1T-PtSe2 in P-3m1, +1.5% biaxial strain in the (0001) plane, other dimensions held | PBE+D3(BJ) | mean nearest-neighbor separation: 2.542 Å | shortest Pt–X distance (X in the first shell): 2.542 Å | longest center-to-vertex distance in the Pt coordination polyhedron: 2.542 Å
SnMgN₂ in R3m, No. 160, on the lattice of MgGeN2 | HSE06 | computed band-gap energy: 1.46 eV; vs measured: unstrained SnMgN2 (alloy, Fm-3m): band gap = 2.3 eV